Simulation summary

According to r2SCAN+rVV10, RbK₃Pt₂Te₄ (space group Pmmn) has a volume of 32.4 Å³ per atom.
At the DFT-r2SCAN level, Lu₃O₃(BO₃) (space group Pnma) shows a net magnetic moment of 0.00 μB per atom.
At the TASK level, Li₂TiSiO₅ (space group P4/nmm) shows a theoretical excess of the least direct gap over the band gap in TASK of 0.24 eV.
According to r2SCAN+rVV10, K₃NaW₂Tc₂O₁₂ (space group R-3m) has a density of 6.24 g/cm³, an energy above competing phases of 10 meV/atom and a cohesive energy of 5.59 eV/atom.
At the DFT-r2SCAN level, U₂CoOs (space group P2₁3) shows a bulk modulus of 222 GPa.
According to r2SCAN+rVV10, EuPtBi (space group F-43m) has a density of 11.61 g/cm³, an energy above competing phases of 71 meV/atom, a cohesive energy of 4.55 eV/atom and a states at Fermi level of 1.61 per eV per atom.
According to DFT-HSE06, La₂S₃ (space group Cmc2₁) has a theoretical band gap of 1.60 eV. Experiment gives La2S3 (phase not stated) a band gap of 2.91 eV.
According to r2SCAN+U, Mn2TiTcO6 (space group P-1) has a density of 5.29 g/cm³ and an energy above competing phases of 9 meV/atom.
According to DFT-r2SCAN, SrSnN2 (space group R-3m) has a volume of 14.5 Å³ per atom.
At the DFT-PBE level, Y₅Sb₃ (space group P6₃/mcm) shows a formation energy of -0.97 eV per atom. Measurements on it find a formation enthalpy of -888.4 kJ/mol (powder, high-temperature direct synthesis calorimetry).
At the DFT (LDA) level, Ti₃Al (space group Fm-3m) shows a net magnetic moment of 0.25 μB per atom.
At the r2SCAN+U level, Al₂CrVO₆ (space group R3) shows a density of 4.54 g/cm³ and an energy above competing phases of 30 meV/atom.
According to DFT-PBE, ZrNb₃ (space group Fm-3m) has a density of 8.03 g/cm³, an energy above competing phases of 79 meV/atom, a cohesive energy of 6.71 eV/atom and a states at Fermi level of 1.90 per eV per atom.
According to r2SCAN+U, CsFePdF₆ (space group Pmmm) has a density of 4.68 g/cm³ and an energy above competing phases of 84 meV/atom. Experimentally, CsFePdF6 (cubic, Fd-3m) has a density of 4.51 g/cm³ (X-ray).
According to r2SCAN+rVV10, Ba2HgAs2 (space group Pnnm) has a density of 5.66 g/cm³ and a cohesive energy of 3.29 eV/atom.
At the DFT-r2SCAN level, V₂MoZn (space group Fm-3m) shows a volume of 14.2 Å³ per atom.